crystal	symmetry	system	theory	remark	cell volume per atom [Å³ per atom]	experiment
Pb₂TiSnO₆	#25	-	DFT-HSE06	-	13.2	-
Ta₂WVTe₈	#156	(0001) plane strained biaxially by -1.6%	r2SCAN+rVV10	-	26.2	-
PtSbS	#198	-	BEEF-vdW	-	21.1	-
RhSn	#198	-	MS2	-	16.8	volume 16.90 Å³/atom (diffraction)
Mo4GaPbC2	P-6m2	-	DFT-r2SCAN	-	14.4	-
Al2Te3	I41md	-	DFT-PBEsol	-	34.4	-
Sb₂Ga₂PAs₃	#216	-	DFT-PBEsol	-	27.2	-
Fe2Si	P-3m1	+0.5% biaxial strain in the (0001) plane	DFT-PBEsol	-	10.5	-
CdGeBi2	I-42d	-	MACE-MPA-0 (machine-learned potential)	-	35.7	-
ordered BCl₀.₅Br₂.₅	#6	under 4 GPa pressure	rev-vdW-DF2	-	23.3	-
RuCu₃Al₅	#119	uniaxial [100] strain of -2.4%	PET-OMat-S (machine-learned potential)	-	15.7	-
Pd2AuAl	P4/mmm	-	SOGGA	-	14.7	-
Mn2Ru5RhGa4	Cm	+1% biaxial strain in the (010) plane	DFT-PBEsol	not the ground state	13.3	-
B3 BeS	-	(001) plane strained biaxially by -1%	DFT-r2SCAN	-	14.3	-
CdCoOS	#129	-	CHGNet 0.3.0 (machine-learned potential)	-	17.3	-
MgBeZn₂Se₄	#39	-	DFT-PBEsol	-	21.8	-